Y3IrPd2 (space group Cmmm) / DFT-r2SCAN / Y 4d projected DOS at the Fermi level (states/eV per Y atom): 0.52 / Ir 5d projected DOS at the Fermi level (states/eV per Ir atom): 0.39 / Pd 4d projected DOS at the Fermi level (states/eV per Pd atom): 0.17
Ni2FeMo (space group I4/mmm, #139) / DFT-r2SCAN / ω_p: 4.08 eV / RMS Fermi velocity: 3.34 ×10⁵ m/s / ρλ: 10.9 ×10⁻¹⁶ Ω m² / lowest Drude plasma frequency: 3.98 eV / largest principal value of ω_p: 4.13 eV / electrical resistivity times electron mean free path (ρ·λ) for transport along the best axis: 10.6 ×10⁻¹⁶ Ω m²
Rb6Br2Cl3F (space group C2/m, #12) / r2SCAN+rVV10 / E_form: -2.24 eV per atom
NbOF3 (space group P42/mnm, #136) / r2SCAN+rVV10 / electron effective mass m*: 1.10 mₑ
BaCa2PdO5 (space group Immm) / DFT-r2SCAN / principal component of the electric field gradient at the barium site: 14.6 ×10²¹ V/m² / EFG asymmetry parameter η at the Ba site: 0.15 / magnitude of e²qQ/h at the Ba site: 83.1 MHz / highest ν_NQR(Ba): 41.7 MHz / principal component of the electric field gradient at the calcium site: -2.18 ×10²¹ V/m² / EFG asymmetry parameter η at the Ca site: 0.47
C5H9NOS (space group P21/c) / r2SCAN+rVV10 / average Bader charge of C: 0.32 e / average Bader charge of H: 0.09 e / average Bader charge of O: -1.11 e / average Bader charge of N: -1.29 e / average Bader charge of S: -0.01 e
TcCs2I4Br2 (space group C2/m, #12) / r2SCAN+rVV10 / magnitude of e²qQ/h at the Tc site: 11.6 MHz / highest ν_NQR(Tc): 1.93 MHz / principal component of the electric field gradient at the iodine site: 50.4 ×10²¹ V/m² / EFG asymmetry parameter η at the I site: 0.10 / magnitude of e²qQ/h at the I site: 838 MHz / highest ν_NQR(I): 251 MHz
Fe3RhPt4 (space group Pmma) / DFT-r2SCAN / Fe–Pt nearest-neighbor distance: 2.66 angstrom / Fe–Rh nearest-neighbor distance: 2.69 angstrom / d_NN(Pt–Pt): 2.69 angstrom / d_NN(Fe–Fe): 2.70 angstrom
Zn4Co (space group I4/m, #87) / DFT-r2SCAN / unscreened Drude plasma energy: 5.30 eV / minimum unscreened ħω_p over polarizations: 5.20 eV / lowest plasmon energy ħω_pl: 13.45 eV / −ε_1/ε_2 at 633 nm: 0.02 / percentage of solar radiation absorbed by an opaque slab: 38 % / T_lum (film thickness 10 nm): 15 %
Ga2ZnY2 (space group C2/m, #12) / DFT-r2SCAN / elastic stiffness C46: 3.7 GPa
Bi2Cs4O5 (space group Cm, #8) / r2SCAN+rVV10 / m* of holes at 3° from the c-axis: 4.6 mₑ / hole eff. mass (b direction): 8.7 mₑ / m_h* (3° from a*): 19 mₑ
C6H16Cl2N12O (space group Cmc21, #36) / r2SCAN+rVV10 / volume: 9.2 Å³ per atom; vs experiment: volume 9.78 Å³/atom (210 K, diffraction)
Ta2LaGe2 (space group I4/mmm, #139) / DFT-r2SCAN (remark: metallic, and in good metals electrons carry most of the heat) / electronic part of the thermal conductivity at 300 K derived from the electrical resistivity via the W–F law: 46 W m⁻¹ K⁻¹ / bulk-to-shear modulus ratio: 2.06 / speed of sound (longitudinal): 4.47 km s⁻¹ / S-wave velocity V_S: 2.43 km s⁻¹ / Debye sound velocity v_D: 2.71 km s⁻¹ / Debye temp.: 294 K / amorphous limit of the lattice thermal conductivity: 0.69 W m⁻¹ K⁻¹
HBO2 (space group P21/c) / r2SCAN+rVV10 / electron DOS effective mass: 0.57 mₑ / electron effective density of states (Nc) at 300 K: 1.1e+19 cm⁻³ / E_CB2 − E_CB1: 0.50 eV / effective mass of a hole (m*_h): 14 mₑ / m_h* (DOS): 18 mₑ / N_v at 300 K: 1.8e+21 cm⁻³
C14H8CuN8 (space group Cc, #9) / r2SCAN+rVV10 / bulk-to-shear modulus ratio: 4.36 / speed of sound (longitudinal): 3.46 km s⁻¹ / S-wave velocity V_S: 1.45 km s⁻¹ / Debye sound velocity v_D: 1.64 km s⁻¹ / Debye temp.: 221 K / amorphous limit of the lattice thermal conductivity: 0.73 W m⁻¹ K⁻¹
AlIrFe2 (space group F-43m, #216) / DFT-r2SCAN / Fe 3d projected DOS at the Fermi level (states/eV per Fe atom): 0.90 / Ir 5d projected DOS at the Fermi level (states/eV per Ir atom): 0.50 / Al 3p projected DOS at the Fermi level (states/eV per Al atom): 0.17